Calculated properties

antimony(III) telluride, free-standing 2D crystal by HSE06@PBE → ionization potential (IP) 5.05 eV
Mo6Co7 (R-3m), +1.6% uniaxial strain along [0001] by PBEsol → magnetic moment 0.14 μB/atom
beta-InSe (P63/mmc), -1% biaxial strain in the (0001) plane by rev-vdW-DF2 → lowest q = 0 optical phonon frequency ν_opt (minus sign if imaginary) 11.00 cm-1
Hf6NiBi2 (P-62m, #189) by HSE06 → mean atomic volume 21.4 Å3/atom
In2Al4N3P3 (P3m1, #156) by WC (remark: doubtful: it includes the strain energy of another functional's geometry) → ΔEf -0.51 eV/atom
Sn5S2SeTe2 (I4mm, #107) by evGW0@r2SCAN → calculated direct band gap 0.469 eV, median optical excitation energy 1.506 eV
ZnPb4S4Se (P1, #1) by optB88-vdW → calculated direct band gap 1.211 eV
magnesium tantalate (C2/m, #12) by r2SCAN (remark: doubtful) → CBM effective mass 1.63 m_0
Mg6TiO8 (Fm-3m), -1% uniaxial strain along [001] by CAM-B3LYP → calculated electronic band gap 8.78 eV
lead metastannate (C2/m, #12), +1.5% equibiaxial strain in (001) by HSE06 (remark: doubtful: the k-points may have missed a band edge, or a crossing of bands) → calculated electronic band gap 3.06 eV [measured: unstrained PbSnO3 (Fd-3m): band gap = 2.8 eV (powder, UV-vis diffuse reflectance)]
Sc2AsSb (Imma, #74) by PBEsol → E − E(P4/mmm ordering) -25.14 meV atom⁻¹
Ba3CaTe2Se2 (Imm2, #44) by HSE06 → mean atomic volume 37.4 Å3/atom
ZrWCSi (R3m, #160) by HSE06 → DOS within ~0.2 eV of EF 0.148 states/eV per atom
ZrRhGa (P6_3/mmc, #194) by HSE06 → DOS within ~0.2 eV of EF 0.451 states/eV per atom, ΔE relative to P-62m 94.12 meV atom⁻¹
NbCu7 (Fm-3m) by PBEsol → ΔEf 0.23 eV/atom
SrCdGeSe4 (Ama2, #40) by PBEsol → hole conductivity effective mass (directional harmonic mean) 0.634 m_0